First-principles data

CuHgInTe$_3$ in Cm by PET-OMat-S (machine-learned potential) => volume 33.0 Å³ per atom
MgSO4 in I41/amd by hybrid DFT (HSE06) => volume 10.3 Å³ per atom; vs lab value: MgSO4 (Pnma): volume = 11.30 Å³/atom (4 K, diffraction)
CsHS$_2$O$_7$ in P$\bar{1}$ by DFT (r2SCAN) => volume 16.1 Å³ per atom
thortveitite-type Co$_2$P$_2$O$_7$ by DFT (r2SCAN) (remark: doubtful) => volume 10.6 Å³ per atom; vs lab value: volume = 11.36 Å³/atom (298 K, diffraction)
Y6GeTe3Se2 in C2/m by DFT (r2SCAN) => volume 27.0 Å³ per atom
YLuSi$_2$ in Pm by PET-MAD-S 1.6 (machine-learned potential) => volume 20.7 Å³ per atom
BaIr in P6$_3$/mmc by PET-OMat-S (machine-learned potential) => volume 31.0 Å³ per atom
BaInSnH in P3m1 by DFT-PBEsol => volume 25.4 Å³ per atom
MgIrAgIn in F$\bar{4}$3m by DFT (r2SCAN) => volume 17.0 Å³ per atom
MgCd$_4$S$_3$Se$_2$ in Cm by PET-OMAD-S (machine-learned potential) => volume 25.7 Å³ per atom
Zr5TaZn4 in P4/mmm by r2SCAN+D3(BJ) => volume 18.5 Å³ per atom
BaSrCu$_2$O$_3$ in P$\bar{1}$ by MACE-MPA-0+D3(BJ) (machine-learned potential) => volume 19.7 Å³ per atom
eta-AuSn$_4$ in Ccce by DFT-PBEsol => volume 24.9 Å³ per atom; vs lab value: AuSn4 (Aea2): volume = 24.84 Å³/atom (diffraction)
Sr$_2$CuCrO$_3$S in P4/nmm by PET-OMat-S (machine-learned potential) => volume 15.1 Å³ per atom
La$_2$CuSi in R3m by DFT (r2SCAN) => volume 23.8 Å³ per atom
Zr$_2$ZnC in Cmcm by DFT-PBEsol => volume 15.9 Å³ per atom
Na2MgCl2Br2 in Cmmm by PET-OMat-S (machine-learned potential) => volume 26.9 Å³ per atom
TiAuAl in F$\bar{4}$3m by DFT (r2SCAN) => volume 18.6 Å³ per atom
AlInSe$_5$ in Cc by r2SCAN+D3(BJ) => volume 26.5 Å³ per atom
Li$_2$WPd$_9$ in P4/mmm by DFT (r2SCAN) => volume 14.6 Å³ per atom
Cu2Sb-type MnAlGe in P4/nmm by hybrid DFT (HSE06) (remark: doubtful) => volume 16.6 Å³ per atom; vs lab value: volume = 15.15 Å³/atom (diffraction)
SrSbS$_2$I in P2$_1$/m by DFT (r2SCAN) => volume 34.5 Å³ per atom
Cu$_3$Si in P6$_3$/mmc by PBEsol+D3(BJ)-ATM => volume 11.2 Å³ per atom
Ba$_4$C$_2$N$_4$Br$_2$ICl in P1 by PET-MAD-S 1.6 (machine-learned potential) => volume 27.2 Å³ per atom